Simulation summary

Task: estimate the PET-OMAD-S (machine-learned potential) result for Ta3Mo5 in Im-3m.
Answer: bulk modulus K 230 GPa

Q: What does CHGNet 0.3.0 (machine-learned potential) give for NaZn2GaO4 in I-42m?
A: The volume is 12.8 A^3/atom.

Task: estimate the PBEsol result for Cd2HfZn3 in P4/mmm (at the lattice parameters of Mg2HfZn3).
Answer: minimum optical phonon frequency ω_min at the Γ point (imaginary modes negative) 64.54 cm^-1

Task: estimate the r2SCAN result for titanium diantimonide (TiSb2) in I4/mmm.
Answer: volume 21.3 A^3/atom
Experiment gives TiSb2 (I4/mcm) a volume of 21.51 Å³/atom (293 K, diffraction).